DFT results

At the r2SCAN+D3 level, tetragonal Co1 O6 Sb2 (P42/mnm) (remark: in its own antiferromagnetic order) shows a net spin moment of 0.00 Bohr magnetons per atom.

At the revPBE+D3 level, CeMoO4Cl (Pc) shows a net spin moment of 0.14 Bohr magnetons per atom.

According to RPBE, L12 TaRh3 has a net spin moment of 0.00 Bohr magnetons per atom.

At the AM05 level, L21-Ni2TiAl shows a net spin moment of 0.00 Bohr magnetons per atom.

According to r2SCAN+D3, tetragonal Eu1 Ge3 Ir1 (I4mm) (remark: in its own antiferromagnetic order) has a net spin moment of 0.00 Bohr magnetons per atom. Measurements on it find a saturation moment per atom of 1.4 μB (single crystal, in a saturating field, high-field magnetization).

According to optB86b-vdW, cubic La3 S4 (I-43d) has a net spin moment of 0.00 Bohr magnetons per atom.

At the r2SCAN+D3 level, C15 GdAl2 shows a net spin moment of 2.52 Bohr magnetons per atom. As measured, it has a saturation moment per atom of 2.32 μB (C15).

At the BEEF-vdW level, C15 TaCo2 shows a net spin moment of 0.25 Bohr magnetons per atom.

According to BLYP, orthorhombic B6 La1 Ni12 (Cmc21) has a net spin moment of 0.00 Bohr magnetons per atom.

According to r2SCAN+D3, cubic Cs2 F6 K1 Mn1 (Fm-3m) has a net spin moment of 0.40 Bohr magnetons per atom.

At the HSE06+D3 level, half-Heusler MnNiSb (F-43m) shows a net spin moment of 1.37 Bohr magnetons per atom. In the lab, it shows a saturation moment per atom of 1.33 μB (C1_b half-Heusler).

According to HSEsol, millerite (NiS) has a net spin moment of 0.02 Bohr magnetons per atom.

According to PBE+D3, FeB-type LaSi has a net spin moment of 0.00 Bohr magnetons per atom.

At the DFT-PBEsol level, thortveitite-type Mn2P2O7 (remark: in its own antiferromagnetic order) shows a net spin moment of 0.00 Bohr magnetons per atom.

According to DFT (LDA), scacchite (MnCl2) (remark: in its own antiferromagnetic order) has a net spin moment of 0.00 Bohr magnetons per atom.

At the revPBE level, perovskite KCuF3 (I4/mcm) (remark: in its own antiferromagnetic order) shows a net spin moment of 0.00 Bohr magnetons per atom.

According to vdW-DF-cx, Cu2MnIn (Fm-3m) has a net spin moment of 0.92 Bohr magnetons per atom. Experiment gives it a saturation moment per atom of 0.988 μB (L21, spontaneous magnetisation at 4.2 or 5 K).

According to revPBE, cubic Ce1 In3 (Pm-3m) (remark: in its own antiferromagnetic order) has a net spin moment of 0.00 Bohr magnetons per atom.

According to HSEsol, orthorhombic Ca1 Mn2 O4 (Pbcm) (remark: in its own antiferromagnetic order) has a net spin moment of 0.00 Bohr magnetons per atom.

At the PBE0 level, monoclinic Cu1 Hg1 O6 Se2 (P21/c) (remark: in its own antiferromagnetic order) shows a net spin moment of 0.00 Bohr magnetons per atom.

At the LAK level, cubic Laves phase HfZn2 shows a net spin moment of 0.36 Bohr magnetons per atom.

At the vdW-DF3-opt2 level, rutile FeF2 (P42/mnm) (remark: in its own antiferromagnetic order) shows a net spin moment of 0.00 Bohr magnetons per atom. Experimentally, FeF2 (amorphous) has a saturation moment per atom of 1.3 μB (film, approximate; saturated at high field, below 21 K, magnetization).

According to DFT-HSE06, α-Sm (remark: in its own antiferromagnetic order; 4f moments left out) has a net spin moment of 0.00 Bohr magnetons per atom.

At the HSEsol level, tetragonal As2 U1 (P4/nmm) (remark: in its own antiferromagnetic order) shows a net spin moment of 0.00 Bohr magnetons per atom.